In the lab, Ga0.25Al0.75N (alloy, P63mc) shows a band gap of 5.2 eV (film, doped, 295 K, photoluminescence). When ordered Ga0.25Al0.75N [Pm] is calculated with DD-RSH-CAM with spin-orbit coupling, the theoretical band gap is 5.69 eV.
We ran HSE06 on FeZnLuO4 [C2/m] and found that its volume is 12.2 Å³/atom.
When Ba3Ge4P6 [P2_1/m] is calculated with r2SCAN, the density is 4.43 g/cm³, the energy above competing phases is 13 meV/atom and the cohesive energy is 3.93 eV/atom.
Experimentally, CrLiS2 (P-3m1) has a volume of 15.57 Å³/atom (diffraction). We ran r2SCAN on CrLiS2 [P-3m1] and found that its volume is 15.8 Å³/atom.
We ran r2SCAN on a (110) slab of tetragonal MoZnSr2O6 and found that its surface energy is 1.06 J/m2.
We ran HSE06 on SnGa4Sb2Se [I-42m] and found that its theoretical least direct gap is 0.67 eV and its theoretical band gap with spin-orbit coupling is 0.53 eV.
We ran r2SCAN on cubic YNaK2F6 and found that its bulk modulus is 42 GPa.
We ran r2SCAN on Mn2Co [Imma] (remark: the magnetic order is undecided) and found that its net magnetic moment is 0.00 μB/atom.
Experiment gives CaAl2O4 (P21/c) a volume of 12.76 Å³/atom (diffraction). When calcium ferrite-type CaAl2O4 is calculated with r2SCAN, the volume is 9.4 Å³/atom.
When Cu4Ni2Sr3P6 [Immm] is calculated with r2SCAN, the net magnetic moment is 0.00 μB/atom.
We ran r²SCANh on PdSm2O4 [P2_1/c] and found that its formation energy is -2.89 eV/atom.
We ran r2SCAN on a (201) slab of GaFeMn [Pnma] and found that its surface energy is 1.69 J/m2.